Crystal, Symmetry, System, Method, Remark, Result, measured
Cu-Hg-Zn compound Cu3HgZn, No. 15, -, PBEsol, -, density of states within about 0.2 eV of the Fermi level 0.273 states/eV per atom, -
CeSF, No. 194, -, PBEsol+SOC, -, "density of states within about 0.2 eV of the Fermi level 2.869 states/eV per atom; largest spin moment on one atom 0.844 μB; largest orbital moment on one atom, in size 0.926 μB", -
NaCl-type ErP, -, +1.2% (110) biaxial strain, PBEsol, not the ground state, "density of states within about 0.2 eV of the Fermi level 2.906 states/eV per atom; mean Fermi velocity 0.817 10⁵ m/s; spin polarisation near the Fermi level -89.81 %; largest spin moment on one atom 2.682 μB; energy relative to the unstrained cell -30.67 meV/atom; mean in-plane stress, positive in tension 1.531 GPa", "unstrained ErP (Fm-3m): ordered moment 5.7 μB (powder, for Er, neutron diffraction)"
ordered Ta0.5Nb0.5Ir3, No. 187, +3% (0001) biaxial strain, PBEsol, -, "density of states within about 0.2 eV of the Fermi level 0.407 states/eV per atom; energy relative to the unstrained cell 54.38 meV/atom; mean in-plane stress, positive in tension 18.45 GPa", -
manganese hafnium silicide (Mn2Hf3Si4), No. 12, "+2.25% (001) biaxial strain, out-of-plane dimension fixed", OFR2, -, density of states within about 0.2 eV of the Fermi level 0.548 states/eV per atom, -
ordered Si2.5Ge1.5C, No. 160, shear strain of +6.75% between the [11-20] and [1-100] directions, SOGGA, -, density of states within about 0.2 eV of the Fermi level 0.161 states/eV per atom, -
2H-NbS2, -, -, LDA, -, density of states within about 0.2 eV of the Fermi level 0.908 states/eV per atom, -
platinum zirconium vanadium telluride (PtZrVTe6), No. 8, -, r2SCAN+rVV10, doubtful, density of states within about 0.2 eV of the Fermi level 0.422 states/eV per atom; spin polarisation near the Fermi level 41.23 %, -
Fe2CoPt3, P2/m, -, PBEsol, -, density of states within about 0.2 eV of the Fermi level 0.860 states/eV per atom; spin polarisation near the Fermi level -53.88 %; largest spin moment on one atom 2.887 μB, -
tantalum tungsten boride (TaW2B4), No. 71, shear strain of +1.12% between the [100] and [010] directions, r2SCAN, -, density of states within about 0.2 eV of the Fermi level 0.292 states/eV per atom; energy relative to the unstrained cell 1.013 meV/atom; shear stress 2.949 GPa, -
Nb-W-Co compound Nb5W4Co, No. 123, +3% (100) biaxial strain, HSE06, not the ground state; doubtful, "density of states within about 0.2 eV of the Fermi level 0.553 states/eV per atom; energy relative to the unstrained cell 36.09 meV/atom; mean in-plane stress, positive in tension 10.75 GPa", -
V-Fe compound V5Fe, No. 65, -, BLYP, -, density of states within about 0.2 eV of the Fermi level 1.016 states/eV per atom, -
V-Mo-Cr compound V3Mo2Cr4, No. 164, -, LDA, -, density of states within about 0.2 eV of the Fermi level 0.578 states/eV per atom, -
Ba-Sr-Ni-Sn compound BaSrNi2Sn2, No. 8, -, PBEsol, -, density of states within about 0.2 eV of the Fermi level 0.554 states/eV per atom, -
AlB2-type MoB2, -, "+3% (11-20) biaxial strain, out-of-plane dimension fixed", optB88-vdW, -, "density of states within about 0.2 eV of the Fermi level 0.583 states/eV per atom; mean Fermi velocity 5.614 10⁵ m/s; energy relative to the unstrained cell 32.47 meV/atom; mean in-plane stress, positive in tension 18.07 GPa", -
lead tin zinc selenide (PbSnZnSe3), No. 107, pressure: 1 GPa, r2SCAN, "doubtful: the average over energy may be far from the value at the Fermi level itself, and can even change the other way", density of states within about 0.2 eV of the Fermi level 0.093 states/eV per atom, -
zirconium chromium sulfide (Zr4CrS4), No. 87, -, PBEsol, -, density of states within about 0.2 eV of the Fermi level 0.478 states/eV per atom, -
Mn-Ir-In-Al compound Mn2Ir4InAl, No. 123, -, TASK, -, density of states within about 0.2 eV of the Fermi level 0.435 states/eV per atom; spin polarisation near the Fermi level 66.81 %; largest spin moment on one atom 4.167 μB, -
Au-Pd-In compound Au3PdIn2, No. 156, -, r2SCAN, -, density of states within about 0.2 eV of the Fermi level 0.297 states/eV per atom, -
ZrFeCo, Imma, -, r2SCAN, -, density of states within about 0.2 eV of the Fermi level 0.801 states/eV per atom; spin polarisation near the Fermi level -15.78 %; largest spin moment on one atom 2.514 μB, -
strontium gold antimonide (SrAu4Sb4), No. 87, -, r2SCAN, -, density of states within about 0.2 eV of the Fermi level 0.244 states/eV per atom, -
La2Li3AlSn4, P-4m2, -, PBEsol+D3, -, density of states within about 0.2 eV of the Fermi level 0.144 states/eV per atom, -
Co-Cu compound Co7Cu, No. 225, -, PBEsol, -, density of states within about 0.2 eV of the Fermi level 1.139 states/eV per atom; spin polarisation near the Fermi level -73.90 %; shear modulus (Hill average) 107.3 GPa; Young's modulus (Hill average) 279.2 GPa; elastic constant C11 315.3 GPa; elastic constant C12 193.1 GPa, -
Co-V-Al compound CoVAl, No. 107, fixed CoFeAl cell, AM05+SOC, -, density of states within about 0.2 eV of the Fermi level 0.912 states/eV per atom, -